Calculated properties

crystal	symmetry	method	volume [Å³/atom]	experiment
U₃Fe₃Sb₄	I4̄3d, no. 220	r²SCAN	21.6	-
Bi₃TeI	R3m, no. 160	rev-vdW-DF2	37.6	-
silver niobate	P4mm, no. 99	vdW-DF-cx	12.5	AgNbO3 (Pbcm): volume 12.15 Å³/atom (292 K, diffraction)
strontium trisulfide	Aea2, no. 41	r²SCAN	25.2	-
CaPd₂In	Fm3̄m, no. 225	r²SCAN	19.0	-
Mg₂Be₂P₂S	R3̄m, no. 166	r²SCAN	15.2	-
yttrium carbodiimide	C2/m, no. 12	rev-vdW-DF2	12.7	-
tantalum nitride	P6₃/mmc, no. 194	r²SCAN	10.6	volume 9.89 Å³/atom (diffraction)
Ti₃ON	R3m, no. 160	r²SCAN	11.2	-
PrPd₂Al₃	P6/mmm, no. 191	r²SCAN	18.3	-
BiBeHBO₄(OH)	Cc, no. 9	r2SCAN+rVV10	9.3	-
LaRh₂Si₂	I4/mmm, no. 139	GGA-PBEsol	17.1	-
LuTa3C3N	P4/nmm	DFT-LDA	11.1	-
KAsBr₆	R3̄, no. 148	r2SCAN+rVV10	29.8	-
Rb₂CuVS₄	Fddd, no. 70	r2SCAN+rVV10	25.9	volume 26.55 Å³/atom (293 K, diffraction)
ScTiAl₆	P4/mmm, no. 123	GGA-PBEsol	16.1	-
BaBiPoTe2	P4/nmm	r2SCAN+rVV10	36.8	-
LuCuSe₂	P2/m, no. 10	r²SCAN	22.2	-
Cu₂Ge	P4/nmm, no. 129	GGA-PBEsol	13.3	-
TaSbO4	C2/c	r2SCAN+D4	13.5	TaSbO4 (Pnna): volume 13.37 Å³/atom (diffraction)
Tc2C	P-3m1	r2SCAN+rVV10	11.4	-
BaNiO3-type barium titanium sulfide	-	r²SCAN	23.3	volume 22.92 Å³/atom (diffraction)
cubic perovskite SrTaO₃	Pm3̄m, no. 221	r²SCAN	13.1	-
Mg₂AsN₃	Cmc2₁, no. 36	HSE	11.9	-